Calculated properties

## BaAg2SnS4 [I222]
rev-vdW-DF2 results
formation energy: -0.82 eV/atom

## Re3B [Cmcm]
PBE+D3 results
formation energy: -0.23 eV/atom

## cubic perovskite TlMnCl3 [Pm-3m]
r2SCAN+D3 results
remark: D3 may have made this false
formation energy: -1.54 eV/atom

## HgBaSe₂ [Pmc2₁]
RPBE results
formation energy: -1.07 eV/atom

## GaMnFe₂ [Fm-3m]
DFT-PBEsol results
formation energy: -0.09 eV/atom

## InZr₂C MAX phase
DFT-PBE results
formation energy: -0.73 eV/atom

## cubic perovskite TiBaO₃
DFT-PBEsol results
formation energy: -3.23 eV/atom
experiment: TiBaO3 (P4mm): formation enthalpy = -1653 kJ/mol, or -3.4266 eV/atom (298 K)

## PbAg₇P₃S₁₂ [P2₁/c]
MS2 results
formation energy: -0.20 eV/atom

## A15 Nb₃Ge
optB86b-vdW results
formation energy: -0.30 eV/atom

## BiSeI [Pnma]
optB88-vdW results
formation energy: -0.43 eV/atom
experiment: formation enthalpy = -102.7 kJ/mol (powder, 298 K, EMF of concentration cells)

## smithsonite (ZnCO3) [R-3c]
PET-OMATPES (a learned potential that was trained on r2SCAN), at its own relaxed structure and not DFT's results
formation energy: -1.54 eV/atom
experiment: formation enthalpy = -818 kJ/mol, or -1.7 eV/atom (298 K)

## GdB₆ [Pm-3m]
DFT-PBEsol results
formation energy: -0.46 eV/atom

## MgNi3C [Pm-3m]
RPBE results
formation energy: -0.11 eV/atom

## NbBr₅ [P-1]
SCAN results
formation energy: -0.99 eV/atom
experiment: NbBr5 (phase not stated): formation enthalpy = -556.84 kJ/mol (298 K)

## Heusler SnMnPd₂
vdW-DF-cx results
formation energy: -0.39 eV/atom

## filled skutterudite Fe₄PrP₁₂
r2SCAN0 results
formation energy: -0.33 eV/atom